Formula; Symmetry; Method; Remark; Result; experiment
LaCuO3; Im-3; r2SCAN; -; calculated least direct gap 0.94 eV; -
sodium molybdenum selenide Na₂Mo₃Se₄; P1̄; r²SCANh; -; "calculated least direct gap 1.91 eV; calculated band gap with spin-orbit coupling 1.80 eV; density 5.76 g/cm³; energy above competing phases -10 meV/atom"; -
YScN2; Pna21; HSE06; -; "calculated least direct gap 1.90 eV; calculated band gap with spin-orbit coupling 1.74 eV"; -
CdZnAsCl; Pna2₁; HSE06; -; calculated least direct gap 1.99 eV; -
magnesium hafnium selenide MgHfSe₃; R3̄; HSE06; -; "calculated least direct gap 2.53 eV; calculated band gap with spin-orbit coupling 1.91 eV"; -
indium aluminum phosphide InAl₃P₄; P4̄3m; HSE06; -; "calculated least direct gap 2.40 eV; density 3.06 g/cm³; energy above competing phases 13 meV/atom"; -
CdIn₂GeP₄; Pmn2₁; r²SCAN+rVV10; -; calculated least direct gap 1.29 eV; -
Na₃TmSi₂O₇; P6₃; HSE06; 4f levels left out; calculated least direct gap 5.78 eV; -
Be2GeSiP4; I-4; r2SCAN; -; calculated least direct gap 1.55 eV; -
K₂BaOTe; Imma; HSE06+D3; -; "calculated least direct gap 2.84 eV; calculated band gap with spin-orbit coupling 2.78 eV; density 4.20 g/cm³; energy above competing phases 59 meV/atom"; -
TiP₂O₆F₂; P3̄m1; HSE06; -; calculated least direct gap 4.08 eV; -
GeAs2; Pbam; HSE06; -; "calculated least direct gap 1.48 eV; calculated band gap with spin-orbit coupling 1.45 eV"; band gap 1.06 eV (orthorhombic GeAs2 type), band gap 1.06 eV
TeO₂F₂; P2₁/c; HSE06; -; "calculated least direct gap 4.18 eV; calculated band gap with spin-orbit coupling 4.15 eV"; -
sodium lithium calcium iodide NaLiCaI₄; P2/m; HSE06; -; calculated least direct gap 4.86 eV; -
Na₈Al₆HSi₆O₂₆F; P1; HSE06; -; calculated least direct gap 4.96 eV; -
silver bismuth chromium oxide AgBiCr₄O₁₄; I4; HSE06; -; calculated least direct gap 3.22 eV; -